Computed values

Mg4Ag3Au in Im-3m by DFT (PBE) → ΔHf -0.35 eV atom⁻¹
zinc-blende BP in F-43m, +2.4% biaxial strain in the (001) plane by WC → hole effective mass (harmonic mean over directions) 0.264 m0
W2NbCN2 in P3m1 by PET-OMat-S (machine-learned potential) → bulk modulus B0 340 GPa
argutite (GeO2), started as Pnnm by PBEsol on HSE06 bands + SOC → one-third of the trace of the electron mobility tensor at 300 K 398.5 cm2/V·s, in-plane (basal) electron mobility at 300 K 349.3 cm2/V·s, μn (∥ c, T = 300 K) 496.8 cm2/V·s
delafossite CuAlO2 in R-3m by DFT (PBEsol) → c44 38.44 GPa, highest Gamma-point phonon wavenumber of the calculated cell 753.6 cm-1, Poisson's ratio (Hill) 0.303, longitudinal wave speed cL in a polycrystal 7.554 km s⁻¹, polycrystalline shear wave velocity 4.015 km s⁻¹, ΘD (elastic) 621.5 K
Ru2Pt in P-3m1 by r²SCAN+rVV10 → V/N 14.1 Å³/atom
CdAs2 in I4122, -2.4% biaxial strain in the (001) plane by RPBE → V/N 26.6 Å³/atom
beta-cristobalite O2Si in I-42d, at 8 GPa by DFT (PBEsol) → V/N 11.7 Å³/atom [experimental value: O2Si (P3221) at ambient pressure: volume 12.55 Å³/atom (diffraction)]